Crystal, Symmetry, Case, measured, Functional, Remark, Result
Cu2FeCrS4, I-42m, -, -, r2SCAN, -, mass per unit volume 4.17 g/cm^3; E_compound − E_competing phases 114 meV/atom; cohesion energy 4.01 eV per atom; electronic density of states at the Fermi level N(E_F) 0.45 per eV per atom
ErMoB3, "P21/m, monoclinic", -, -, PBE, -, shear modulus of elasticity 134.7 GPa; Young's modulus 325 GPa
Na4O(N3)2, Cmce, -, -, r2SCAN, -, mass per unit volume 1.98 g/cm^3; E_compound − E_competing phases 47 meV/atom; cohesion energy 3.68 eV per atom
Ti3BC, R-3m, -, -, r2SCAN, -, volume per atom 12.3 Å3/atom
BaY2O4, "P2/m, monoclinic", -, -, "a learned potential, on a structure that the potential relaxed and DFT didn't", -, "mean atomic volume of the structure optimised with a machine-learned potential and not with DFT 18.05 Å3/atom; energy of formation ΔE_f from a machine-learned interatomic potential at the geometry optimized with that potential rather than DFT -3.550 eV per atom; machine-learned force field energy above the hull of competing phases (MLFF-optimised geometry, not optimised by DFT) 159 meV/atom"
OH2SeCl4, "P1, triclinic", -, -, r²SCAN+D4, -, formation energy per atom -0.65 eV per atom
BaAu2, "Pnma, orthorhombic", -, BaAu2 (P6/mmm): volume = 27.44 Å³/atom (diffraction), PBE, -, volume per atom 30.2 Å3/atom
Li3FeNbO5, "P1, triclinic", -, -, r²SCAN+U, -, total magnetic moment per atom 0.00 μB per atom
MoSI, "P-1, triclinic", -, -, r²SCAN+rVV10, -, calculated bandgap 0.16 eV
GdMnB4, "Cmmm, orthorhombic", -, -, r2SCAN, -, shear modulus of elasticity 187.5 GPa; Young's modulus 424 GPa
monazite-type CaSO4, "P21/c, monoclinic", -, -, evGW0 from r²SCAN, -, E_g^dir (evGW₀) 10.17 eV
NaBeH3, P212121, -, -, HSE06, -, calculated bandgap 6.32 eV
NaFeCl4, "Cmcm, orthorhombic", -, NaFeCl4 (P212121): volume = 26.45 Å³/atom (diffraction), r²SCAN+rVV10, -, volume per atom 26.1 Å3/atom
Hg2NiWO6, "R3, rhombohedral", -, -, r²SCAN+U, -, volume per atom 14.4 Å3/atom
TlHg(NO2)3, "R3, rhombohedral", -, -, r2SCAN, -, volume per atom 14.7 Å3/atom
LiBS2, "Fmmm, orthorhombic", -, -, r2SCAN, -, mass per unit volume 1.54 g/cm^3; E_compound − E_competing phases 88 meV/atom; cohesion energy 4.25 eV per atom
CaAlTaO5, "C2/c, monoclinic", -, -, PBE, -, total magnetic moment per atom 0.00 μB per atom
CaPm4S4, "P3m1, trigonal", -, -, r²SCAN+rVV10, -, mass per unit volume 5.49 g/cm^3; E_compound − E_competing phases 46 meV/atom; electronic density of states at the Fermi level N(E_F) 0.31 per eV per atom
Na2TlAg3S3, "P21/m, monoclinic", -, -, r²SCAN+rVV10, -, volume per atom 21.7 Å3/atom
Si4BC4S, "P3m1, trigonal", start: r²SCAN, -, G₀W₀@r²SCAN, -, "minimum direct G0W0 band gap (r2SCAN starting point) 3.90 eV; energy difference between the lowest direct and fundamental quasiparticle gaps (G₀W₀, r²SCAN starting point) 1.58 eV"
Fe6GaSn, "Fm-3m, cubic", -, -, r2SCAN, -, mass per unit volume 8.34 g/cm^3; E_compound − E_competing phases 76 meV/atom; cohesion energy 4.25 eV per atom; electronic density of states at the Fermi level N(E_F) 0.43 per eV per atom
K2FeP2O7, "P-421m, tetragonal", -, -, r²SCAN+U, the magnetic order is undecided, largest local moment 3.38 μB; magnetic polarization J 0.00 T; ferromagnetic stabilization energy relative to the lowest competing magnetic order -3 meV per magnetic atom
DyAuIn, P-62m, -, -, PBE, -, compression modulus 85 GPa
AcTh2O4N, "R3m, rhombohedral", -, -, HSE06, -, calculated lowest direct bandgap 4.14 eV